Computed values

## GeSi$_{2}$O$_{6}$ (C222), +2% (010) biaxial strain
GGA-PBEsol results
volume: 14.9 Å³ per atom

## zirconium diselenide (P$\bar{3}$m1), under an applied pressure of 3 GPa
HSE results
theoretical smallest direct gap: 1.424 eV
lab value: ZrSe2 (P-3m1) at ambient pressure: smallest direct gap = 1.61 eV